Simulation summary

Measurements on In0.5Ga0.5N (alloy, wurtzite, P63mc) find a band gap of 1.75 eV (film, 295 K, optical absorption). ordered In0.5Ga0.5N in P3m1 (under biaxial strain of +1% in the (0001) plane) was studied in DFT (PBE), where its calculated band gap equals 0.39 eV.
Within r2SCAN+D3(BJ), In4Se3S in P3m1 (+2.25% shear strain between [11-20] and [0001]) is found to have a calculated band gap of 0.94 eV.
Measurements on unstrained ZnSe0.5Te0.5 (alloy, F-43m) find a band gap of 2.3 eV. ordered ZnSe0.5Te0.5 in P-4m2 (under uniaxial strain of +1% in the [110] direction) was studied in PBEsol+D3(BJ)+SOC, where its calculated band gap equals 0.50 eV.
Within RPBE, Cd1 Hg2 Te3 in Imm2 is found to have a calculated band gap of 0.00 eV.
In experiments on Cd1 K2 O6 Se2 (R-3m), the band gap is 4.77 eV (powder, UV-vis diffuse reflectance). Within DFT (PBE), Cd1 K2 O6 Se2 in R-3m is found to have a calculated band gap of 3.53 eV.
When Ge0.9Sn0.1 (alloy, Fd-3m) is measured, the smallest direct gap is 0.53 eV (film, 59 nm, 82 K, photovoltage spectroscopy). Within DFT (PBEsol), SnGe9 in Imm2 is found to have a calculated band gap of 0.00 eV.
In the lab, TiO2 (TiO2 (B), C2/m) shows a band gap of 3.0 eV (n-type). Within HSE06 hybrid DFT, TiO2-B (4 GPa) is found to have a calculated band gap of 4.37 eV.
Within HSE06 hybrid DFT, O9 Pb3 Ti2 Zr1 in Pmm2 ((001) biaxial strain, ε∥ = +2%, ε⊥ = 0) is found to have a calculated band gap of 3.41 eV.